Simulation summary

Calculations on NbVS3Te (No. 156) with LDA (VWN) yield a net magnetic moment μ of 0.1 μ_B/atom.

Calculations on Ba2ZnReO6 (Fm-3m) with PBE yield a net magnetic moment μ of 0.1 μ_B/atom. Measurements on it find a net moment of 0.024 μB/atom (roughly, the net moment of a canted ferromagnet, at 2 K, by SQUID magnetometry, on a polycrystal).

With SCAN, we obtain for CoCuAl2 (No. 123) (pressure: 5 GPa) a net magnetic moment μ of 0.1 μ_B/atom.

Calculations on Na2MgMn3O8 (No. 166) with LDA+U yield a net magnetic moment μ of 0.6 μ_B/atom.

With HSE06, we obtain for O'3-NaNiO2 (No. 12) a net magnetic moment μ of 0.2 μ_B/atom.

Calculations on Cu2MnSn (No. 63) with LDA yield a net magnetic moment μ of 0.9 μ_B/atom. When Cu2MnSn (L21, Fm-3m) is measured, the saturation moment per atom is 1.03 μB (spontaneous magnetisation at 4.2 or 5 K).

With HSE06, we obtain for pyrochroite MnH2O2 (remark: not the ground state) a net magnetic moment μ of 1.0 μ_B/atom.

With WC, we obtain for rhombohedral CrBr3 (-1.5% uniaxial strain parallel to [1-100]) a net magnetic moment μ of 0.8 μ_B/atom. As measured, unstrained CrBr3 (layered rhombohedral, R-3) has a saturation moment per atom of 0.75 μB (magnetization).

With PBEsol, we obtain for FeNiO2 (No. 123) ((001) in-plane biaxial strain of -0.75%) a net magnetic moment μ of 1.4 μ_B/atom.

Calculations on WTi2VO8 (No. 12) ((010) in-plane biaxial strain of -0.5%) with PW91 yield a net magnetic moment μ of 0.2 μ_B/atom.

With r2SCAN, we obtain for B2 CoFe (Pm-3m) (-2.4% biaxial strain in the (001) plane) a net magnetic moment μ of 2.4 μ_B/atom. Experiment gives unstrained Fe0.5Co0.5 (Pm-3m) a saturation moment per atom of 2.42 μB (magnetization).

With LDA, we obtain for MgMnAs2 (R3m) a net magnetic moment μ of 0.6 μ_B/atom.

With PBE, we obtain for YNdO3 (No. 156) (pressure: 8 GPa) a net magnetic moment μ of 0.6 μ_B/atom.

With PBE, we obtain for Mo6Co8Ni8Ge7 (No. 225) a net magnetic moment μ of 0.2 μ_B/atom.

Calculations on Cu2TlSe2O10 (C2/m) (-1.5% biaxial strain in the (001) plane) with PBEsol (remark: doubtful) yield a net magnetic moment μ of 0.1 μ_B/atom.

Calculations on CrNb3S6 (No. 182) (opposite spins on successive (0001) layers) with PBEsol yield a net magnetic moment μ of 0.0 μ_B/atom. Experiment gives CrNb3S6 (sqrt3 x sqrt3 Cr-intercalated 2H-NbS2, P6322) a saturation moment per atom of 0.268 μB (single crystal, 2 K, M(H) magnetometry).